formula	symmetry	case	functional	average volume per atom [Å^3/atom]	experiment
ZrTi$_4$V$_2$N$_7$	R3m	biaxial ε$_∥$ = +1%, (0001) plane	PET-OMat-S (machine-learned potential)	9.8	-
monoclinic InGaO$_3$	-	-	PET-OMat-S+D3(BJ) (machine-learned potential)	12.6	InGaO3 (P63/mmc): volume = 11.42 Å³/atom (diffraction)
SrTi2SnO6	P4/mmm	-	r2SCAN	12.0	-
Hg$_2$BiBr	R-3m	at 2 gigapascals	MACE-MPA-0 (machine-learned potential)	29.1	-
CSi$_5$	P-6m2	biaxial ε$_∥$ = +0.5%, (0001) plane	PBEsol	16.6	-
TiAlAs	Fdd2	+1.2% biaxial strain in the (001) plane	PET-MAD-S 1.6 (machine-learned potential)	16.2	-
SnSi2O6	C222	at 2 GPa	r²SCAN+SOC	15.7	-
rock-salt ScN	Fm-3m	at 10 gigapascals	LDA	10.4	ScN (Fm-3m) at ambient pressure: volume = 10.94 Å³/atom (diffraction)
rock-salt RbF	-	biaxial ε$_∥$ = -1%, (110) plane	PBE	23.4	unstrained RbF (Fm-3m): volume = 22.43 Å³/atom (diffraction)
Mg$_3$Zn$_5$O$_8$	Imm2	-	PBE	12.9	-
Al$_3$PSb$_2$	P3m1	-	SevenNet-0 (machine-learned potential)	26.7	-
TiW$_4$	Fmmm	biaxial ε$_∥$ = -0.8%, (001) plane	PBEsol	15.6	-